PBEsol gives Si substituting for Sn in ilmenite CdSnO3 in R-3 (1 in 8) a ΔE_sub of -2.53 eV.
HSE06 gives the HfMoO4 (110) surface in I41/amd, #141 (film thickness 7.0 Å) (remark: doubtful: two programs disagree under PBEsol) a highest spin magnetic moment among all atomic sites of 1.355 μB.
HSE06 gives the (100) surface of BaAuNiSn2 in P4/nmm (7.0 Å film) a calculated energy gap of 0.00 eV.
r²SCAN predicts that a neutral missing molybdenum atom (v_{Mo}) (site 3 of 4) in W11Mo5 in Pm, #6 (periodic cell with 32 atoms) has a density of electronic states g(E) within roughly 0.4 eV on either side of the Fermi level of 0.472 states/eV per atom.
OFR2 predicts that the ZrNi2Si2 (100) surface in P4/nmm, #129 (film thickness 7.6 Å) (remark: doubtful: it includes the strain energy of another functional's geometry) has a surface formation energy of 2.04 J/m².
vdW-DF2 predicts that Ba2In2O5 in C2/c, #15 has a calculated maximum bandgap in the neighbourhood of the Fermi energy of 0.861 eV and a calculated energy separation between the highest filled and lowest empty states of 0.861 eV. In the lab, Ba2In2O5 (Ima2) shows an optical gap of 2.94 eV (at an unstated temperature, by diffuse reflectance spectroscopy, on a polycrystal).
PBEsol gives a neutral Ti-on-Hf antisite (site 2 of 4) in a sheet of Hf4TiSSe9 (30-atom cell) an EA of 5.24 eV.
PBEsol predicts that a neutral missing oxygen atom (v_{O}) in GdPd2O4 in I41/a, #88 (periodic cell with 28 atoms) has a density of electronic states g(E) within roughly 0.4 eV on either side of the Fermi level of 0.462 states/eV per atom, an electron spin polarization in an energy window around E_F of 4.81 %, a net μ_spin per cell of 27.81 μB and a highest spin magnetic moment among all atomic sites of 6.865 μB.
HISS gives the LiTaIrAl (110) surface in F-43m, #216 (film thickness 15.1 Å) a work function of 3.86 eV.
PBEsol+DMFT gives the (100) surface of MoCo2Ni in I-4m2 (3.5 Å film) a largest long-lived d-shell local moment in the paramagnetic state of 1.083 μB, a largest unscreened (instantaneous) d-shell local moment of 1.904 μB and a QP mass enhancement of 2.202.
r²SCAN gives D022 TiAl3 a density of electronic states g(E) within roughly 0.4 eV on either side of the Fermi level of 0.423 states/eV per atom.
HSE12 predicts that the RuO3 (11-20) surface in P6322, #182 (film thickness 4.7 Å) has an ionization potential (IP) of 7.24 eV.
PBEsol gives MgCdZn4P4 in C2/m a bulk elastic modulus of 81 GPa.
PET-OMat-S+D3(BJ) (machine-learned potential) predicts that a neutral missing zinc atom (v_{Zn}) (site 1 of 2) in MgHgZn2Te4 in P3m1, #156 (32-atom host supercell, chemical potentials taken from the elemental phases) has a formation energy E_f of 1.75 eV.
r²SCAN gives the RuPtO4 (010) surface in P21/c, #14 (film thickness 4.5 Å) a density of electronic states g(E) within roughly 0.2 eV on either side of the Fermi level of 0.696 states/eV per atom.
r²SCAN predicts that Li2RaGeSe4 in I-42m, #121 has a directionally averaged hole effective mass (harmonic mean) of 0.854 m₀.
mBEEF gives Mg4YPt5 in P4/mmm, #123 a density of electronic states g(E) within roughly 0.2 eV on either side of the Fermi level of 0.253 states/eV per atom.
LDA predicts that AlSbO4 in C2/m, #12 (remark: doubtful: it includes the strain energy of another functional's geometry) has a ΔH_f of -2.31 eV per atom.
r2SCAN+SOC gives the TiTaMo3 (010) surface in Fmm2, #42 (film thickness 6.8 Å) a work function of 4.77 eV.
r²SCAN gives the La5In3 (101) surface in I4/mcm, #140 (film thickness 11.0 Å) a nearest-neighbor distance averaged over all atoms of 3.266 Å, a distance between the top and bottom atomic planes of the slab of 9.559 Å and a shortest interatomic distance of 3.038 Å.
HSE06 predicts that the MnFe2Pt (100) surface in I4/mmm, #139 (film thickness 7.2 Å) (remark: not the ground state; doubtful: it includes the strain energy of another functional's geometry) has a surface formation energy of 1.64 J/m².
PBEsol predicts that TaRuO4 in I41md, #109 (remark: doubtful) has an elastic tensor component C44 of 105.5 GPa, a Poisson's ratio (Voigt–Reuss–Hill average) of 0.325, an isotropic aggregate V_P of 6.795 km/s, an isotropic aggregate V_S of 3.460 km/s and a Debye temperature from elastic constants of 518.5 K.
HSE06 predicts that a neutral Zr vacancy (site 2 of 2) in HfZr3V2N6 in P-1 (24-atom cell) has a density of electronic states g(E) within roughly 0.4 eV on either side of the Fermi level of 0.089 states/eV per atom, an electron spin polarization in an energy window around E_F of -75.35 %, a net μ_spin per cell of 8 μB and a highest spin magnetic moment among all atomic sites of 1.951 μB.
r²SCAN gives a silver dopant on a rhodium site (Ag_{Rh}) in TaRhSi in Pnma, #62 (x_Ag = 25%) a lattice parameter a of 6.418 Å, a length of lattice vector b of 3.750 Å, a c lattice constant of 7.390 Å, an average distance from the impurity site to the 4 nearest atoms of 2.493 Å and a ΔV_atom/V_atom of 2.079 %.
LDA predicts that a sheet of VPtSe3Te in Pm (2 layers) has a net spin moment of 0.14 Bohr magnetons per atom.
HSE06 gives LaAl4 in Immm, #71 a density of electronic states g(E) within roughly 0.4 eV on either side of the Fermi level of 0.409 states/eV per atom.
HSE06 gives Hf4RhAu in P4/mmm, #123 a density of electronic states g(E) within roughly 0.4 eV on either side of the Fermi level of 0.423 states/eV per atom.
PBEsol+DMFT gives a substitutional lithium dopant (Li_{Fe}) in Fe in Fm-3m, #225 (sublattice concentration 1/27) a largest long-lived d-shell local moment in the paramagnetic state of 0.762 μB and a largest unscreened (instantaneous) d-shell local moment of 1.963 μB.
EAM (force field) gives Pd2Co8Ni in C2/m, #12 a mean atomic volume of 11.9 Å³ per atom.
r²SCAN gives SrNi2Ga2 in Cmme, #67 a lattice parameter a of 5.997 Å, a length of lattice vector b of 6.031 Å and a c lattice constant of 9.731 Å.
r²SCAN predicts that the (010) surface of Au3In5Sb in Imm2 (7.0 Å film) has a work function of 4.14 eV.
HSE06 predicts that the InAl2As3 (010) surface in Cc, #9 (film thickness 6.2 Å) has an ionization potential (IP) of 5.62 eV.